Formula; Symmetry; System; expt.; Theory; Result
3C-SiC; F-43m; -; volume = 10.35 Å³/atom (diffraction); rSCAN; volume 10 A^3/atom
MgCdTe2; P3m1; -3% uniaxial strain along [11-20]; -; PET-MAD-S 1.6 (machine-learned potential); "E(ε) − E(0) 3.452 meV atom⁻¹; uniaxial tensile stress (negative in compression) -1.068 GPa"